We ran HSE06 on NaTe (Cmcm, orthorhombic) and found that its computed smallest direct gap is 2.13 eV.

When alpha-CaH2 is calculated with r2SCAN+rVV10, the pressure dependence of the mean index of refraction d⟨n⟩/dP is 5.03 10⁻³ per GPa, the highest photoelastic stress coefficient is 4.88 per TPa, the maximum acousto-optic figure of merit M2 for longitudinal waves is 1.18 10⁻¹⁵ s³/kg and the maximum Brillouin figure of merit n⁷p²/(ρv) is 114 10⁻⁹ m² s/kg.

We ran r2SCAN on ScReC2 (R3m, rhombohedral) and found that its ρ_calc is 9.74 g/cm^3, its formation energy with respect to competing phases is 60 meV per atom, its crystal binding energy relative to isolated atoms is 7.09 eV atom⁻¹ and its electronic DOS g(EF) is 0.05 per eV per atom.

When TlSO3Cl (P-3m1, trigonal) is calculated with HSE06, the computed energy band gap is 5.63 eV.

When CsCrF7 (R3, rhombohedral) is calculated with r2SCAN+rVV10, the formation energy is -2.36 eV atom⁻¹.

When CaBrCl (P4/nmm, tetragonal) is calculated with r2SCAN, the net magnetic moment μ is 0.00 μ_B/atom.

We ran r2SCAN on LiCaMgSiN3 (C2/m, monoclinic) and found that its electronic dielectric constant is 4.44, its lowest optical phonon frequency at Γ is 96 cm⁻¹, its highest Γ-point phonon frequency including LO–TO splitting is 983 cm⁻¹, its ω_min of the polar optical modes is 173 cm⁻¹ and its static birefringence is 0.82.

When Sn2GeBr6 (R-3m, rhombohedral) is calculated with r2SCAN+rVV10 (remark: without LO-TO splitting), the highest-frequency Γ mode without LO–TO splitting is 189 cm⁻¹.

We ran r2SCAN, from the optical spectrum on NbSe3 (P21/m, monoclinic) (wavelength: 633, thickness: 10) and found that its conduction-electron plasma energy is 4.71 eV.

When Cd(OH)2 (Cm) is measured, the volume is 9.85 Å³/atom (diffraction). We ran r2SCAN+rVV10 on β-Cd(OH)2 and found that its volume is 9.7 Å³ per atom.

We ran r2SCAN+rVV10 on Cu2MgGeSe4 (I-4) and found that its ρ_calc is 5.02 g/cm^3, its formation energy with respect to competing phases is 32 meV per atom and its crystal binding energy relative to isolated atoms is 3.68 eV atom⁻¹.

We ran HSE06 on LiSbS2 (Cc, monoclinic) and found that its computed smallest direct gap is 0.42 eV.